At the DFT (LDA) level, GeSiO4 (P21212) (at 2 GPa) shows a computed lowest direct bandgap of 2.769 eV.
According to PBE0@PBE, lithium hexafluorobismuthate (R-3) has a computed lowest direct bandgap of 5.842 eV.
According to DFT-PBEsol, hexagonal diamond elemental silicon (P63/mmc) (+2.4% strain applied along the [0001] axis) has a computed lowest direct bandgap of 1.180 eV. Experiment gives unstrained Si (phase not stated) a smallest direct gap of 3.4 eV (4.2 K, at the Γ point).
According to revPBE, Pb2HfZrO6 (P4/mmm) (constrained to the Pb2HfTiO6 lattice) has a computed lowest direct bandgap of 2.430 eV.
At the GW (G₀W₀@PBE) level, scandium orthoniobate (P-4m2) (at 4 GPa) shows a computed lowest direct bandgap of 3.157 eV. As measured, ScNbO4 (monoclinic wolframite-type, P2/c) at ambient pressure has a band gap of 4.8 eV (powder, UV-vis diffuse reflectance).
According to DFT-r2SCAN, Pb2AsTaO6 (Fm-3m) has a computed lowest direct bandgap of 1.432 eV.
According to RPBE, Zn2SiO4 (I4/mmm) has a computed lowest direct bandgap of 2.276 eV. As measured, Zn2SiO4 (willemite, R-3) has a band gap of 5.4 eV.
According to DFT-HSE06, La4S3Te3 (R3m) has a computed lowest direct bandgap of 1.535 eV.
According to HSEsol, TiSnS4 (P-3m1) has a computed lowest direct bandgap of 1.326 eV.
At the DFT-PBE level, La2YAlO6 (Pm) shows a computed lowest direct bandgap of 3.450 eV.
At the rSCAN level, HgPbSTe (R3m) shows a computed lowest direct bandgap of 0.601 eV.
According to DFT-HSE06, tausonite (strontium titanium trioxide) has a computed lowest direct bandgap of 3.548 eV. In the lab, SrTiO3 (Pm-3m) shows a smallest direct gap of 3.75 eV (cubic perovskite).